First-principles data

* lithium hafnate (Li2HfO3) (C2/m), +2% biaxial strain parallel to (001): GW (G0W0 from PBEsol) computed band gap 6.24 eV
* ZnBa3P2S (P4/mmm): PBE0 computed band gap 1.64 eV
* tantalum pentoxide (Ta2O5) (Cmmm), -2.4% strain applied along the [001] axis: DFT (PBEsol) computed band gap 2.17 eV; vs observed: unstrained Ta2O5 (phase not stated): band gap 4.0 eV (approximate)
* Bi2ZnO6 (Pmn21), +1.2% strain applied along the [010] axis: r2SCAN meta-GGA computed band gap 0.00 eV; vs observed: unstrained Bi2ZnO6 (P42/mnm): band gap 1.7 eV (powder, optical band gap)
* rock-salt SrSe (Fm-3m): GW (G0W0 from LDA) computed band gap 3.50 eV; vs observed: band gap 3.81 eV (NaCl type, single crystal, 2 K, indirect, X conduction band to Gamma valence band)
* MgNaP (P63mc): HSE06@PBE computed band gap 1.68 eV
* zinc sulfide (ZnS) (P63mc), +1% biaxial strain parallel to (0001): DFT (PBEsol) computed band gap 1.99 eV; vs observed: unstrained ZnS (sphalerite, F-43m): band gap 3.6 eV
* Sb2Se2Te (R-3m), -1% biaxial strain parallel to (0001): HSE06 hybrid DFT computed band gap 0.42 eV
* NbFePb2O6 (P4/mmm), +1.6% biaxial strain parallel to (001): r2SCAN meta-GGA computed band gap 0.00 eV; vs observed: unstrained PbFe0.5Nb0.5O3 (perovskite, Cm): band gap 2.55 eV (powder, UV-Vis spectroscopy)
* HfSnSi2O8 (C2): WC computed band gap 3.40 eV
* O3-RhNaO2 (R-3m), -3% biaxial strain parallel to (0001): DFT (PBEsol) computed band gap 1.31 eV; vs observed: unstrained RhNaO2 (R-3m): band gap 1.8 eV (298 K, UV-vis diffuse reflectance)
* Ni2CoFe (Pmma), -1.6% biaxial strain parallel to (001): DFT (PBE) computed band gap 0.00 eV
* zinc blende copper(I) chloride: GW (G0W0 from PBE) computed band gap 1.45 eV; vs observed: band gap 3.4 eV (4 K)
* PbTi2SiO8 (P3m1), at 4 GPa: PBEsol0 computed band gap 4.42 eV
* Ge2SiN4 (P21/m), (001) biaxial strain, ε_∥ = +3%, ε_⊥ = 0: HSE06@PBE computed band gap 3.88 eV
* AlBN2 (Pmma): DFT-LDA computed band gap 2.33 eV